Calculated properties

Task: estimate the r2SCAN+rVV10 result for Na3PSe2S2 (Fmm2, no. 42).
Answer: total (electronic + ionic) dielectric constant 9

Task: estimate the r²SCAN result for Na2LiGaF6 (R3).
Answer: total (electronic + ionic) dielectric constant 14

Task: estimate the r²SCAN result for Mg2BaSe3 (Cmc21, no. 36).
Answer: total (electronic + ionic) dielectric constant 8

Task: estimate the r2SCAN+rVV10 result for ZnRb6Te4 (P63mc, no. 186).
Answer: total (electronic + ionic) dielectric constant 7

Task: estimate the HSE06 result for SrTiB2O6 (R-3, no. 148).
Answer: total (electronic + ionic) dielectric constant 14

Q: What does r2SCAN+D4 give for α-ZrNBr?
A: The total (electronic + ionic) dielectric constant is 15.

Task: estimate the r²SCAN result for Mo2ScKO8 (P-3m1, no. 164).
Answer: total (electronic + ionic) dielectric constant 8

Q: What does r2SCAN+rVV10 give for LaPb3O4Cl (I4mm, no. 107)?
A: The total (electronic + ionic) dielectric constant is 16.

Task: estimate the r²SCAN result for K2Li2ZrTe4 (C2/m).
Answer: total (electronic + ionic) dielectric constant 32

Q: What does r²SCAN give for NbO2F (P3m1)?
A: The total (electronic + ionic) dielectric constant is 60.
As measured, NbO2F (alloy, Pm-3m) has a static permittivity of 80 (film, impedance analyser).

Q: What does r²SCAN give for BaTeF6 (Fdd2)?
A: The total (electronic + ionic) dielectric constant is 8.

Task: estimate the r²SCAN result for Rb3Lu2As3O12 (C2/c, no. 15).
Answer: total (electronic + ionic) dielectric constant 8